First-principles data

In1 N3 Sc1 Y1 (space group P3m1, #156) / GGA-PBE / lowest zone-center optical phonon frequency (negative if imaginary) 97.77 1/cm
alpha-titanium / SevenNet-0 (machine-learned potential) / elastic Debye temperature θD 182.8 K [lab value: Debye temperature 420 K (hcp, determined near 4 K)]
MnFeNi6 (space group P4/mmm) / PET-OMat-S (machine-learned potential) / elastic constant C44 133.2 GPa / Poisson's ratio νH in the Hill approximation 0.271 / longitudinal wave velocity of the polycrystalline aggregate 5.859 km/s / speed of sound (shear waves, polycrystal) 3.284 km/s / elastic Debye temperature θD 487.2 K
stishovite (silicon(IV) oxide) / GGA-PBE / mean atomic volume 8 Å³/atom [lab value: volume 7.75 Å³/atom (diffraction)]
W3GeSi5 (space group Fmm2), -2% uniaxial strain along [001] / GGA-PBE / energy relative to the unstrained structure 8.550 meV per atom / σ (uniaxial, tension positive) -10.06 GPa
Cr5 I4 P4 (space group P3m1, #156) / SevenNet-l3i5 (machine-learned potential) (remark: without LO-TO splitting) / top zone-centre optical mode 425 1/cm
Ca2BiNbO6 (space group P4/mmm) / r²SCAN (remark: doubtful) / density of states within about 0.2 eV of the Fermi energy 0.138 states/eV per atom
Si4 Ta1 Ti1 Zr2 (space group Pmm2, #25) / PET-OMAD-S (machine-learned potential) / formation enthalpy -0.5 eV/atom